formula, symmetry, theory, result, experiment
Pd2BiTe, P-6m2, "r²SCAN+rVV10, with independent particles", Im(ñ) of the film at 193 nm 1.74; film refractive index at 193 nm 1.23, -
PdTl2, "I4/mcm, tetragonal", DFT-r2SCAN, V/N 22.5 Å³ per atom, volume 21.58 Å³/atom (diffraction)